{"formula": "AlCrO3", "sg": "R-3", "xc": "DFT-r2SCAN", "modulus of rigidity [GPa]": 140, "Young's modulus E [GPa]": 353}
{"formula": "In2GeS", "sg": "I-42d", "xc": "DFT-r2SCAN", "cell volume per atom [Å3/atom]": 27.8}
{"formula": "Pr2ZnBi4", "sg": "P-4m2", "xc": "phonons alone in r²SCAN, at 300 K", "mean free path of conduction electrons at 300 K with the r2SCAN meta-GGA [nm]": 10.5}
{"formula": "La2Ir3Ge5", "sg": "Ibam", "expt.": "band gap = 0 eV (a metal, no gap)", "xc": "DFT-r2SCAN", "computed band gap Eg [eV]": 0.00}
{"formula": "Zr6C5", "sg": "C2/m", "xc": "linear response in r²SCAN", "λep (r2SCAN)": 0.27}
{"formula": "Ga2Si2O7", "sg": "C2/m", "case": "nonmagnetic calculation", "xc": "r²SCAN+U+rVV10", "E_f [eV/atom]": -2.63}
{"formula": "pyrochlore La2Zr2O7", "expt.": "density = 6.0941 g/cm³ (pyrochlore, ceramic, theoretical density from XRD cell, X-ray lattice parameter)", "xc": "r²SCANh", "computed min. direct gap [eV]": 5.45, "computed band-gap energy (incl. SOC) [eV]": 5.42, "calculated density [g cm⁻³]": 6.04, "energy relative to the most stable decomposition products [meV/atom]": -60}
{"formula": "ZnInAsTe", "sg": "R3m", "xc": "HSE06 with spin-orbit coupling", "linear-in-k spin-splitting parameter of the conduction band edge from HSE06 [eV Å]": 0.449, "overall single-axis fraction of the CBM spin texture (HSE06) [%]": 50, "difference between the minimum direct gap and the fundamental gap (HSE06+SOC) [eV]": 0.00, "valence-band-edge valley splitting calculated with HSE06 [meV]": 0.000, "Rashba contribution to the spin texture at the conduction band edge (HSE06) [%]": 100, "Rashba character of the spin texture around the valence band maximum in HSE06 [%]": 0.00}
{"formula": "(301)-oriented NdCd6 surface", "sg": "I4/mmm", "xc": "DFT-r2SCAN", "surface energy per unit area [J/m2]": 0.71}
{"formula": "HfTi4Bi4", "sg": "I4/m", "case": "(310) surface", "xc": "DFT-r2SCAN", "work function [eV]": 4.03}
{"formula": "Cu6TaNbS8", "sg": "P-4m2", "xc": "DFT-r2SCAN", "modulus of rigidity [GPa]": 27, "Young's modulus E [GPa]": 67}
{"formula": "Ir2ZrSi", "sg": "Cmcm", "xc": "DFT-r2SCAN", "E_f [eV/atom]": -1.01}
{"formula": "Li5TaO5", "sg": "C2/m", "case": "(001) surface", "xc": "DFT-r2SCAN", "surface energy per unit area [J/m2]": 0.77}
{"formula": "Tl2Se2S", "sg": "Cmc21", "case": "(010) surface", "xc": "r²SCAN+rVV10", "surface energy per unit area [J/m2]": 0.25}
{"formula": "Mn2Pd5Sn", "sg": "Pbam", "xc": "r²SCAN+rVV10", "bulk modulus B [GPa]": 159}
{"formula": "ZnMnO3", "sg": "R-3", "xc": "r²SCAN+U", "computed min. direct gap [eV]": 2.14}